{"formula": "Sn₂Te₅ (010)", "sg": "#12", "case": "4.3 Å film", "xc": "BEEF-vdW", "calculated smallest direct gap [eV]": 1.117}
{"formula": "K₂RbCs₃Sb₂ (112̄0)", "sg": "#156", "case": "12.3 Å film", "xc": "sX-LDA", "remark": "doubtful", "calculated smallest direct gap [eV]": 0.297}
{"formula": "Ta₄CN (010)", "sg": "#12", "case": "7.7 Å film", "xc": "r2SCAN+D3(BJ)", "density of states within about 0.2 eV of the Fermi level [states/eV per atom]": 0.621}
{"formula": "Fr₂AsOF₅ (100)", "sg": "#107", "case": "9.5 Å film", "xc": "HISS", "electron affinity [eV]": 1.74}
{"formula": "TlRbO", "sg": "#12", "case": "V_O⁰ center, 36-atom cell", "xc": "RS-DDH", "calculated gap between filled and empty levels [eV]": 1.546}
{"formula": "Mg₅Sb (100)", "sg": "#65", "case": "11.1 Å film", "xc": "DFT-HSE06", "calculated band gap [eV]": 0.00}
{"formula": "AlRuMo (110)", "sg": "#107", "case": "8.3 Å film", "xc": "DFT-r2SCAN", "mean distance to the nearest neighbour [Å]": 2.546, "distance between the film's outermost nuclei [Å]": 6.524, "shortest distance between two atoms [Å]": 2.527}
{"formula": "V₃NbTe₈", "sg": "#166", "xc": "r2SCAN+rVV10", "calculated band gap [eV]": 0.00}
{"formula": "CdZn7S8", "sg": "Pm", "case": "As substituting for S (site 6 of 8), 1 in 16", "xc": "DFT-HSE06", "calculated gap between filled and empty levels [eV]": 0.000}
{"formula": "Cr3Si-type PtV₃", "xc": "DFT-r2SCAN", "lattice constant a [Å]": 4.784, "experimental value": "a = 4.817 Å (X-ray powder diffraction)"}
{"formula": "AlGa₂Au₃ (001)", "sg": "#59", "case": "5.2 Å film", "xc": "N12", "density of states within about 0.2 eV of the Fermi level [states/eV per atom]": 0.337}
{"formula": "Ru₂HfSi₂ (100)", "sg": "#139", "case": "8.1 Å film", "xc": "DFT-r2SCAN", "work function [eV]": 4.79}